With DFT (PBEsol), we obtain for YIn<sub>2</sub>Ga<sub>6</sub> in P6/mmm a mean atomic volume of 20.1 A^3/atom.
With DFT (PBEsol), we obtain for Ag<sub>2</sub>CuIn<sub>2</sub> in I4/mmm a mean atomic volume of 18.5 A^3/atom.
Calculations on Nb<sub>2</sub>CSb MAX phase with HISS yield a mean atomic volume of 15.5 A^3/atom.
Calculations on CrPt3 in I4/mmm (no spin) with DFT (PBEsol) yield a mean atomic volume of 14.1 A^3/atom. In experiments on CrPt3 (Pm-3m), the volume is 14.52 Å³/atom (diffraction).
Calculations on Mn<sub>5</sub>CoNi in R3m (+1% biaxial strain in the (0001) plane) with PET-OMAD-S (machine-learned potential) yield a mean atomic volume of 10.4 A^3/atom.
Calculations on Ag<sub>2</sub>CuSnTe<sub>4</sub> in Fmm2 with r2SCAN meta-GGA yield a mean atomic volume of 30.8 A^3/atom.
With DFT (PBEsol), we obtain for V<sub>2</sub>IrRh in Cmmm a mean atomic volume of 13.3 A^3/atom.
Calculations on Cu2AsCl in P3m1 with SevenNet-l3i5 (machine-learned potential) (remark: doubtful: it relaxed to a cell whose proportions differ from the given one's by over 8%) yield a mean atomic volume of 18.0 A^3/atom.
With PET-OMat-S (machine-learned potential), we obtain for Sr<sub>2</sub>LuBiO<sub>6</sub> in C2/m (-0.8% biaxial strain in the (010) plane) a mean atomic volume of 14.8 A^3/atom.
Calculations on Ti<sub>9</sub>O<sub>17</sub> in P-1 (-2% biaxial strain in the (010) plane) with DFT (PBEsol) yield a mean atomic volume of 10.1 A^3/atom. As measured, unstrained Ti9O17 (P-1) has a volume of 10.45 Å³/atom (diffraction).
Calculations on HfNb<sub>3</sub>N<sub>2</sub> in P4mm with PET-OMat-S (machine-learned potential) yield a mean atomic volume of 14.0 A^3/atom.
With MACE-MPA-0 (machine-learned potential), we obtain for PbHgTe<sub>2</sub> in C2/m a mean atomic volume of 32.4 A^3/atom.
With rMS-RPBEl, we obtain for Pt3ZrO in Pm-3m a mean atomic volume of 15.7 A^3/atom.
With OFR2, we obtain for WMoIrRh in Pmmm a mean atomic volume of 14.6 A^3/atom.
Calculations on Ge3ZnS3Se in R3m with DFT (PBEsol) yield a mean atomic volume of 18.8 A^3/atom.
Calculations on Nb<sub>2</sub>SeS in Cm (+2% biaxial strain in the (001) plane) with DFT (PBEsol) yield a mean atomic volume of 16.7 A^3/atom.
With rVV10, we obtain for C<sub>22</sub>H<sub>18</sub>O<sub>2</sub> in P-1 (at 0.5 GPa) a mean atomic volume of 8.7 A^3/atom. In experiments on C22H18O2 (P-1) at ambient pressure, the volume is 9.35 Å³/atom (100 K, diffraction).
With HSE06 hybrid DFT, we obtain for TlYbBr3 in Pm-3m (remark: doubtful: two programs disagree under PBEsol) a mean atomic volume of 35.6 A^3/atom.
Calculations on IrPd<sub>3</sub> in Pm-3m with r2SCAN meta-GGA yield a mean atomic volume of 14.7 A^3/atom.
Calculations on Ca<sub>2</sub>IrO<sub>4</sub> in P4/mmm with SevenNet-0 (machine-learned potential) yield a mean atomic volume of 14.4 A^3/atom. Measurements on Ca2IrO4 (P-62m) find a volume of 11.70 Å³/atom (diffraction).
With r²SCAN+rVV10, we obtain for W<sub>2</sub>Mo<sub>2</sub>SeTe<sub>7</sub> in P3m1 (+1% uniaxial strain along [1-100]) a mean atomic volume of 25.3 A^3/atom.
Calculations on thortveitite-type In2Ge2O7 in C2/m (-2.4% biaxial strain in the (100) plane) with r2SCAN meta-GGA yield a mean atomic volume of 12.7 A^3/atom. As measured, unstrained In2Ge2O7 (C2/m) has a volume of 12.73 Å³/atom (300 K, diffraction).
Calculations on SbInF<sub>6</sub> in R-3 (-1.5% biaxial strain in the (0001) plane) with DFT (PBEsol) yield a mean atomic volume of 16.8 A^3/atom.
Calculations on MoTa<sub>2</sub>Se<sub>3</sub>Te<sub>3</sub> in P3m1 with r²SCAN+rVV10 yield a mean atomic volume of 24.3 A^3/atom.